LiAlSi4O10 (P2/c): theory against experiment

Volume: calculated: r²SCAN 13.34 Å³/atom | experiment: 13.25 Å³/atom (diffraction); 13.37 Å³/atom (diffraction); 13.25 Å³/atom (diffraction)
Density: calculated: r²SCAN 2.38 g/cm³ | experiment: 2.42 g/cm³ (petalite, specific gravity); 2.4 g/cm³ (petalite, specific gravity)